SrLi2Pt (space group Cmcm) | GGA-PBEsol | elastic Debye temperature θD 202.9 K
Ga5NAs4 (space group Imm2) | PET-OMat-S (machine-learned potential) | elastic Debye temperature θD 338.7 K
Ca2CdO3 (space group P-3m1), on the lattice of Ca2MgO3 | r²SCAN | elastic Debye temperature θD 570.4 K
MgAs2 (space group Cmce), on the lattice of MgP2 | r²SCAN | elastic Debye temperature θD 394.5 K
Na2AlF5 (space group Immm) | GGA-PBEsol | elastic Debye temperature θD 473.3 K
LiGeBiTe3 (space group P3m1) | r²SCAN | elastic Debye temperature θD 154.5 K
ZrPd2In (space group P4/mmm) | HSE | elastic Debye temperature θD 250.9 K [experiment: ZrPd2In (Fm-3m): Debye temperature = 221 K (polycrystal, calorimetric, T^3 term of low-temperature heat capacity in 5 kOe)]
Ti3Nb3Pt2 (space group Pmm2) | r²SCAN | elastic Debye temperature θD 402.6 K
Mo4Mn5CrNi2 (space group C2/m) | r²SCAN | elastic Debye temperature θD 550.2 K
La3AgO6 (space group P2/m), lattice fixed to that of La3CuO6 | GGA-PBEsol | elastic Debye temperature θD 388.3 K
Au2AgIn (space group I4/mmm) | HSE | elastic Debye temperature θD 144.7 K
lithium orthoantimonate (Li3SbO4) (space group I4/mmm) | vdW-DF2 | elastic Debye temperature θD 593.1 K
Ta5Nb4 (space group Fmmm) | GGA-PBEsol | elastic Debye temperature θD 263.4 K
Cs2CaClI3 (space group Immm) | GGA-PBEsol | elastic Debye temperature θD 114.7 K
Zr2Pd2InBi (space group I-42d) | GGA-PBEsol | elastic Debye temperature θD 286.4 K
Pb3ZnSSe3 (space group Cm), lattice fixed to that of Pb3CdSSe3 | HSE | elastic Debye temperature θD 157.6 K
KGaSiS4 (space group I-4) | r²SCAN | elastic Debye temperature θD 288.2 K
NbZrW2C4 (space group P2/m), lattice fixed to that of HfZrW2C4 | GGA-PBEsol | elastic Debye temperature θD 627.8 K
Ba3SiSe (space group Imma) | SG4 | elastic Debye temperature θD 137.6 K
LiLaSe2 (space group R-3m) | AM05 | elastic Debye temperature θD 245.1 K
NbRuCoAl (space group F-43m) | r²SCAN | elastic Debye temperature θD 471.4 K
Hf3Ta4N7 (space group C2/m) | r²SCAN | elastic Debye temperature θD 456.1 K
Ac2CrAlO6 (space group P4/mmm) | r²SCAN (remark: not the ground state) | elastic Debye temperature θD 552.8 K
PbSrSTe (space group R3m) | HSE | elastic Debye temperature θD 210.5 K
IrPTe (space group Pmn21) | GGA-PBEsol | elastic Debye temperature θD 371.0 K
Cd2SeTe (space group Pmn21) | r²SCAN | elastic Debye temperature θD 171.4 K
Y3In5 (space group Cmmm) | r²SCAN | elastic Debye temperature θD 248.0 K
Pt7Ni (space group I4/mmm) | EAM (force field) (remark: not the ground state) | elastic Debye temperature θD 262.3 K
Li7Sn (space group P-1) | r²SCAN | elastic Debye temperature θD 291.8 K
WCuAl (space group Imma) | HSE | elastic Debye temperature θD 474.0 K
V3WC4 (space group P4/mmm) | GGA-PBEsol (remark: doubtful) | elastic Debye temperature θD 804.6 K
CsNaMg2P2 (space group P4mm) | GGA-PBEsol | elastic Debye temperature θD 244.9 K